Computed values

Q: What does r2SCAN+rVV10 give for ZnEu2BaO5 (Pnma)?
A: The magnetic moment per atom is 1.3 μ_B/atom.

Task: estimate the hybrid DFT (HSE06) result for Sr4V2O21Se6 (Fdd2) (geometry optimized with r2SCAN).
Answer: calculated energy band gap 4.2 eV
Experimentally, it has a band gap of 2.66 eV (powder, UV-vis diffuse reflectance).

Q: What does G0W0@r2SCAN give for K3B6O10Br (R3m) (geometry optimized with r2SCAN)?
A: The calculated min. direct gap is 8.58 eV.

Q: What does MS2 give for demicheleite-(Cl) (BiSCl) (Pnma)?
A: The E_f is -0.7 eV per atom.
Experimentally, it has a formation enthalpy of -208 kJ/mol (give or take 0.023, at 298 K, from decomposition pressures).

Task: estimate the DFT (PBEsol) result for AuCu3-type Pt3Tm.
Answer: lattice parameter a 4.028 Å
When Pt3Tm (Pm-3m) is measured, a = 4.042 Å (ordered Cu3Au type).

Task: estimate the BLYP result for CdO (Fm-3m).
Answer: lattice parameter a 4.833 Å
When it is measured, a = 4.69 Å (sodium chloride structure, 298 K).

Q: What does optB88-vdW give for alpha-Ta5Si3 (I4/mcm)?
A: The E_f is -0.5 eV per atom.
Experiment gives it a formation enthalpy of -0.434 eV/atom (298 K).

Task: estimate the optB86b-vdW result for Cr2Ca3Si3O12 (Ia-3d).
Answer: calculated min. direct gap 2.29 eV

Q: What does hybrid DFT (HSE06) give for orthorhombic SiS2 (Ibam)?
A: The lattice parameter a is 6.185 Å, the b-axis length is 11.093 Å and the length of lattice vector c is 5.557 Å.
When SiS2 (Ibam) is measured, a = 5.564 Å (structure determination, on the paper's own axes).

Task: estimate the PBE+D3 result for lithiophilite (MnLiPO4) (remark: D3 may have made this false).
Answer: E_f -2.2 eV per atom

Q: What does PBE+D3 give for YAG (Al5Y3O12) (remark: the highest of several)?
A: The ν_LO(Γ) is 835 1/cm.

Task: estimate the B3LYP result for cubic BP.
Answer: incompressibility 162 GPa
Experimentally, BP (F-43m) has a bulk modulus of 173 GPa (zinc blende, elastic measurements).

Q: What does PBE0 give for SnTl2S3 (C2/m)?
A: The average volume per atom is 29 A^3/atom.
Experiment gives it a volume of 27.15 Å³/atom (diffraction).

Q: What does DD-r2SCANH give for α-Mg2SiO4 (geometry optimized with r2SCAN)?
A: The calculated energy band gap is 9.0 eV.
When it is measured, the band gap is 8.7 eV (forsterite, 300 K, normal-incidence specular reflectance).

Q: What does r2SCANh give for Sr2Nb2O7 (Cmc21)?
A: The E_f is -3.2 eV per atom.

Task: estimate the r2SCAN with independent particles and HSE06's gap, where absorption reaches 1 per μm result for sanmartinite (WZnO4) (geometry optimized with r2SCAN).
Answer: calculated E_g^opt 4.55 eV